Meep, on r2SCAN+rVV10 with the gap of HSE06 gives Li5Sc2TaSb16O32 (C222) a wire-grid PER at 193 nm of 45.3 dB and an optical transmission through the wire-grid polarizer (WGP) at 193 nm of 28 %.
r2SCAN meta-GGA gives MgSnVO3F3 (P21/c) a shear modulus of 71 GPa and a Young's modulus of 183 GPa.
r2SCAN meta-GGA gives Nb2MoAl (P42/mmc) a formation enthalpy of -0.23 eV per atom.
r2SCAN meta-GGA predicts that BaLa2ZnTeS4 (I4/mcm) has a formation enthalpy of -2.00 eV per atom.
r2SCAN meta-GGA gives Na2BaMo2O8 (C2/c) a K0 of 41 GPa.
r2SCAN's bands with HSE06's correction to the gap (with spin-orbit coupling) predicts that In2S3 (Fddd) (temperature: 300, carriers: electrons, doping: 19) has a computed Eg (with SOC) of 1.84 eV. Experimentally, In2S3 (beta, tetragonal, I41/amd) has a band gap of 2.0 eV (single crystal, optical absorption).
r2SCAN meta-GGA predicts that Co3Mn10N13 (C2/m) has a V/N of 8.8 Å³ per atom.
isotropic Eliashberg theory in r2SCAN gives TiNbAl2 (P4/mmm) (spin-orbit: if heavy) a superconducting critical temperature Tc (isotropic Migdal–Eliashberg, r2SCAN, with any spin–orbit coupling correction) of 1.2 K.
r2SCAN meta-GGA gives CdAl2SiP4 (I-42m) a D_calc of 3.17 g/cm³, an E_compound − E_competing phases of 2 meV atom⁻¹ and an E_coh per atom of 3.82 eV per atom.
r2SCAN+rVV10 predicts that Mg3CdSb8 (P1) has a D_calc of 4.51 g/cm³, an E_compound − E_competing phases of 77 meV atom⁻¹ and an E_coh per atom of 2.57 eV per atom.
HSE06 hybrid DFT gives Ba3SrO4 (Pm-3m) a computed min. direct gap of 3.44 eV, a D_calc of 5.78 g/cm³ and an E_compound − E_competing phases of 34 meV atom⁻¹.
r2SCAN meta-GGA gives a Cs2Rb3KTa2O8(10-11) slab (R3) (remark: perhaps lowered by a distortion) a surface energy γ of 0.27 J/m².